Computed values

r²SCAN+D3(BJ) run on C22H32S4 (P-1) finished: calculated E_g^dir = 1.960 eV
r2SCAN run on Ti3TaP4 (C2), at 4 GPa finished: average volume per atom = 15.2 Å³ per atom
PBEsol run on Co2Au10InSn3 (Cm), no spin finished: average volume per atom = 17.6 Å³ per atom
PBEsol run on In2Ce2La (Imm2), +1.6% uniaxial deformation along [100], cell otherwise fixed finished: average distance from each atom to its closest neighbor = 2.956 Å, minimum first-shell distance around La = 3.200 Å, first-shell La bond distance (max.) = 3.890 Å
rVV10 run on OsF2I2 (Cmmm) finished: bulk elastic modulus = 22 GPa
WC run on Pb5C2Ge3 (R3m) finished: D(E) averaged from about 0.2 eV below to about 0.2 eV above E_F = 0.229 states/eV per atom
r2SCAN run on SrO2 (I4/mmm), at 9 GPa finished: average volume per atom = 12.9 Å³ per atom [lab value: SrO2 (I4/mmm) at ambient pressure: volume 13.76 Å³/atom (diffraction)]
r2SCAN run on AlCo5 (P4/mmm), with the lattice vectors of Pt5Al finished: magnetic moment = 1.57 Bohr magnetons per atom